First-principles data

| crystal | space group | system | functional | remark | result | experiment |
|---|---|---|---|---|---|---|
| RbK2Mn2F7 | I4/mmm | Ga substituting for Mn, 1 in 4 | DFT-r2SCAN | not the ground state | lattice constant a 4.206 Å; ΔV$_{atom}$/V$_{atom}$ 1.002 % | - |
| ordered PtSSe$_{0.5}$Te$_{0.5}$ | P3m1, No. 156 | neutral H interstitial defect (H$_{\mathrm{i}}$), 36 atoms/cell | rVV10 | - | DOS within ~0.4 eV of E$_F$ 0.287 states/eV per atom | - |
| ScTiN | Pnma | (100) surface, 10.6 Å film | MS-PBEl | doubtful: it includes the strain energy of another functional's geometry | surface energy per unit area 1.65 J m⁻² | - |
| VMo(110) surface | Pm-3m, No. 221 | slab thickness = 8.6 Å | HISS+SOC | - | work function Φ 4.74 eV | - |
| Cs$_2$Ag$_2$TiS$_4$ | P4$_2$/mcm, No. 132 | substitutional Zr impurity at the Ti site (Zr$_{\mathrm{Ti}}$), 1 of 4 replaced | DFT-HSE06 | - | substitution energy E$_{sub}$ -0.38 eV | - |
| Ba$_2$ZnO$_3$ | C2/c, No. 15 | - | DFT-HSE06 | - | lattice constant a 5.892 Å; lattice constant b 11.37 Å; length of lattice vector c 12.53 Å; β (conventional cell) 93.21 deg | a = 5.833, b = 11.376, c = 12.585 Å (cell quoted from Z. Anorg. Allg. Chem. 612, on the paper's own axes) |
| SbAlTe$_3$(010) surface | P2$_1$/m, No. 11 | slab thickness = 4.0 Å | HSE12s | - | ionization potential 5.92 eV | - |
| Li$_2$TiF$_6$ | P-31m, No. 162 | - | DFT-HSE06 | - | computed max. energy gap near E$_F$ 6.901 eV; computed energy gap between occupied and unoccupied states 6.901 eV | - |
| GeO2 | C2/m | - | DFT-HSE06 | - | lattice constant a 13.63 Å; lattice constant b 2.861 Å; length of lattice vector c 4.506 Å; crystal density 5.940 g/cm3; ⟨d$_{NN}$⟩ 1.881 Å; β (conventional cell) 92.58 deg | GeO2 (phase not stated): density 4.25 g/cm³ |
| ordered MgS$_{0.5}$Se$_{0.5}$ | I-42d, No. 122 | - | DFT-HSE06 | - | computed minimum vertical band gap 3.945 eV | - |
| V$_3$CoGaSe$_8$ | R3m, No. 160 | substitutional P impurity at the Se site (P$_{\mathrm{Se}}$) (next to 1 Ga and 3 V), 1 of 16 replaced | DFT (LDA) | doubtful: the average over energy may be far from the value at the Fermi level itself, and can even change the other way | DOS within ~0.4 eV of E$_F$ 0.560 states/eV per atom; near-E$_F$ spin polarization -1.82 % | - |
| RuPt$_2$Ni$_2$Al$_5$(110) surface | P4mm, No. 99 | slab thickness = 4.2 Å | DFT-PBEsol | - | DOS within ~0.2 eV of E$_F$ 0.556 states/eV per atom | - |